DFT results

Rh2La2SiGeN2 [Imma, No. 74] (under an applied pressure of 5 GPa) was studied in DFT (r2SCAN), where its average volume per atom equals 16.4 Å3/atom.

GaAgSe2 [Ibam, No. 72] was studied in DFT (r2SCAN), where its calculated minimum vertical band gap equals 1.898 eV. Measurements on GaAgSe2 (I-42d) find a band gap of 1.83 eV.

Within DFT (r2SCAN), Al2CoCu2Nb [Pmma, No. 51] (keeping the NbRu2CoAl2 lattice) is found to have a N(E) within ~0.4 eV of EF of 0.498 states/eV per atom, a spin polarisation near the Fermi level of -2.47 % and a max. atomic spin moment ms of 0.989 μ_B.

Within DFT-PBEsol, PtCe [Cmcm, No. 63] is found to have an average volume per atom of 22.4 Å3/atom. Measurements on it find a volume of 23.78 Å³/atom (diffraction).